DFT results

crystal & symmetry & method & remark & result & experimental value \\
\hline
cubic Zr₃VO & Pm-3m & PBEsol+U & - & Poisson's ratio νH in the Hill approximation 0.313; polycrystalline longitudinal elastic wave velocity vl 5.955 km/s; aggregate shear-wave velocity VS 3.107 km/s; Debye temperature derived from elastic moduli 402.6 K & - \\
antiperovskite La3InO & Pm-3m & DFT-PBEsol & - & Poisson's ratio νH in the Hill approximation 0.268; polycrystalline longitudinal elastic wave velocity vl 4.202 km/s; aggregate shear-wave velocity VS 2.367 km/s; Debye temperature derived from elastic moduli 267.4 K & - \\
L12 TiAl₃ & - & PET-OMAD-S (machine-learned potential) & - & Poisson's ratio νH in the Hill approximation 0.249; polycrystalline longitudinal elastic wave velocity vl 7.122 km/s; aggregate shear-wave velocity VS 4.115 km/s; Debye temperature derived from elastic moduli 546.7 K & TiAl3 (I4/mmm): Poisson's ratio = 0.18; TiAl3 (I4/mmm): Debye temperature = 681 K (single crystal, 295 K, from elastic constants, ultrasonic velocities) \\
orthorhombic VMnIrNi & Pmmm & DFT-PBEsol & doubtful & Poisson's ratio νH in the Hill approximation 0.245; polycrystalline longitudinal elastic wave velocity vl 5.968 km/s; aggregate shear-wave velocity VS 3.468 km/s; Debye temperature derived from elastic moduli 500.3 K & - \\
NaLiNi2O4 & P-1 & DFT-PBEsol & - & Poisson's ratio νH in the Hill approximation 0.277; polycrystalline longitudinal elastic wave velocity vl 6.623 km/s; aggregate shear-wave velocity VS 3.676 km/s; Debye temperature derived from elastic moduli 583.1 K & - \\
B1 ScN & - & DFT-r2SCAN & - & Poisson's ratio νH in the Hill approximation 0.187; polycrystalline longitudinal elastic wave velocity vl 10.12 km/s; aggregate shear-wave velocity VS 6.281 km/s; Debye temperature derived from elastic moduli 914.3 K & Debye temperature = 721 K \\
cubic W₆AlGe & Pm-3 & DFT-HSE06 & - & Poisson's ratio νH in the Hill approximation 0.268; polycrystalline longitudinal elastic wave velocity vl 5.482 km/s; aggregate shear-wave velocity VS 3.087 km/s; Debye temperature derived from elastic moduli 412.6 K & - \\
cubic CsLiSeO₄ & F-43m & DFT-PBEsol & - & Poisson's ratio νH in the Hill approximation 0.328; polycrystalline longitudinal elastic wave velocity vl 3.995 km/s; aggregate shear-wave velocity VS 2.023 km/s; Debye temperature derived from elastic moduli 251.3 K & - \\
Ba2ZrPtO6 & Fm-3m & DFT-r2SCAN & - & Poisson's ratio νH in the Hill approximation 0.267; polycrystalline longitudinal elastic wave velocity vl 6.221 km/s; aggregate shear-wave velocity VS 3.510 km/s; Debye temperature derived from elastic moduli 483.6 K & - \\
W3Te & Pm-3n & DFT-PBEsol & - & Poisson's ratio νH in the Hill approximation 0.361; polycrystalline longitudinal elastic wave velocity vl 4.539 km/s; aggregate shear-wave velocity VS 2.115 km/s; Debye temperature derived from elastic moduli 277.2 K & - \\
cubic Nb₃Pd & Pm-3n & DFT-PBEsol & - & Poisson's ratio νH in the Hill approximation 0.335; polycrystalline longitudinal elastic wave velocity vl 5.648 km/s; aggregate shear-wave velocity VS 2.812 km/s; Debye temperature derived from elastic moduli 366.1 K & - \\
Li6PO5I & F-43m & DFT-PBEsol & - & Poisson's ratio νH in the Hill approximation 0.245; polycrystalline longitudinal elastic wave velocity vl 5.864 km/s; aggregate shear-wave velocity VS 3.405 km/s; Debye temperature derived from elastic moduli 500.5 K & - \\
cubic BaY₃Pd & Pm-3m & DFT (LDA) & - & Poisson's ratio νH in the Hill approximation 0.315; polycrystalline longitudinal elastic wave velocity vl 3.836 km/s; aggregate shear-wave velocity VS 1.995 km/s; Debye temperature derived from elastic moduli 207.9 K & - \\
TaMo2 & Fd-3m & SOGGA & - & Poisson's ratio νH in the Hill approximation 0.389; polycrystalline longitudinal elastic wave velocity vl 5.205 km/s; aggregate shear-wave velocity VS 2.220 km/s; Debye temperature derived from elastic moduli 293.2 K & - \\
cubic V₆CoPd & Pm-3 & DFT-PBEsol & - & Poisson's ratio νH in the Hill approximation 0.302; polycrystalline longitudinal elastic wave velocity vl 6.832 km/s; aggregate shear-wave velocity VS 3.641 km/s; Debye temperature derived from elastic moduli 518.3 K & - \\
orthorhombic LaYAg₂ & Amm2 & DFT-PBEsol & - & Poisson's ratio νH in the Hill approximation 0.423; polycrystalline longitudinal elastic wave velocity vl 3.192 km/s; aggregate shear-wave velocity VS 1.166 km/s; Debye temperature derived from elastic moduli 133.8 K & - \\
cubic LaZr₃N₄ & Pm-3m & DFT-r2SCAN & - & Poisson's ratio νH in the Hill approximation 0.246; polycrystalline longitudinal elastic wave velocity vl 7.416 km/s; aggregate shear-wave velocity VS 4.305 km/s; Debye temperature derived from elastic moduli 595.5 K & - \\
cubic BaSiF₆ & Fm-3m & DFT (LDA) & - & Poisson's ratio νH in the Hill approximation 0.351 & - \\
cubic MgPd₂Al & Fm-3m & DFT-r2SCAN & - & Poisson's ratio νH in the Hill approximation 0.352; polycrystalline longitudinal elastic wave velocity vl 5.186 km/s; aggregate shear-wave velocity VS 2.476 km/s; Debye temperature derived from elastic moduli 337.7 K & - \\
ScMoV4 & F-43m & DFT-PBEsol & - & Poisson's ratio νH in the Hill approximation 0.468; polycrystalline longitudinal elastic wave velocity vl 5.332 km/s; aggregate shear-wave velocity VS 1.302 km/s; Debye temperature derived from elastic moduli 180.7 K & - \\
NbIrSi & F-43m & DFT-PBEsol & - & Poisson's ratio νH in the Hill approximation 0.323; polycrystalline longitudinal elastic wave velocity vl 5.766 km/s; aggregate shear-wave velocity VS 2.946 km/s; Debye temperature derived from elastic moduli 381.8 K & - \\
monoclinic TaW₂Mo & Pm & DFT-PBEsol & - & Poisson's ratio νH in the Hill approximation 0.306; polycrystalline longitudinal elastic wave velocity vl 5.201 km/s; aggregate shear-wave velocity VS 2.751 km/s; Debye temperature derived from elastic moduli 363.3 K & - \\
orthorhombic TiMoAuAl & Pmmm & DFT-PBEsol & - & Poisson's ratio νH in the Hill approximation 0.320; polycrystalline longitudinal elastic wave velocity vl 5.305 km/s; aggregate shear-wave velocity VS 2.727 km/s; Debye temperature derived from elastic moduli 366.2 K & - \\
cubic Pb₃P₄ & P-43m & DFT-PBEsol & - & Poisson's ratio νH in the Hill approximation 0.150; polycrystalline longitudinal elastic wave velocity vl 2.390 km/s; aggregate shear-wave velocity VS 1.533 km/s; Debye temperature derived from elastic moduli 170.2 K & - \\
VIrGe & F-43m & DFT-PBEsol & - & Poisson's ratio νH in the Hill approximation 0.351; polycrystalline longitudinal elastic wave velocity vl 5.208 km/s; aggregate shear-wave velocity VS 2.494 km/s; Debye temperature derived from elastic moduli 331.1 K & - \\
cubic LaEu₃Po₄ & Pm-3m & DFT-PBEsol & - & Poisson's ratio νH in the Hill approximation 0.263; polycrystalline longitudinal elastic wave velocity vl 2.899 km/s; aggregate shear-wave velocity VS 1.643 km/s; Debye temperature derived from elastic moduli 166.2 K & - \\
zinc-blende BeS & F-43m & DFT-PBEsol & - & Poisson's ratio νH in the Hill approximation 0.222; polycrystalline longitudinal elastic wave velocity vl 8.770 km/s; aggregate shear-wave velocity VS 5.241 km/s; Debye temperature derived from elastic moduli 713.5 K & - \\
cubic Sn₆SiO₈ & F-43m & HISS & - & Poisson's ratio νH in the Hill approximation 0.277; polycrystalline longitudinal elastic wave velocity vl 3.865 km/s; aggregate shear-wave velocity VS 2.147 km/s; Debye temperature derived from elastic moduli 269.9 K & - \\
orthorhombic MgCuTe₂ & Amm2 & DFT-PBEsol & - & Poisson's ratio νH in the Hill approximation 0.327; polycrystalline longitudinal elastic wave velocity vl 3.172 km/s; aggregate shear-wave velocity VS 1.607 km/s; Debye temperature derived from elastic moduli 187.1 K & - \\
monoclinic Hf₂TaVS₄Se₄ & C2/m & rVV10 & - & Poisson's ratio νH in the Hill approximation 0.233 & - \\
Nb3Mo5 & Im-3m & DFT-PBEsol & - & Poisson's ratio νH in the Hill approximation 0.320; polycrystalline longitudinal elastic wave velocity vl 6.230 km/s; aggregate shear-wave velocity VS 3.204 km/s; Debye temperature derived from elastic moduli 423.7 K & - \\
tetragonal BaZn₂GeGa & I4mm & DFT-PBEsol & - & Poisson's ratio νH in the Hill approximation 0.227; polycrystalline longitudinal elastic wave velocity vl 4.139 km/s; aggregate shear-wave velocity VS 2.460 km/s; Debye temperature derived from elastic moduli 294.2 K & - \\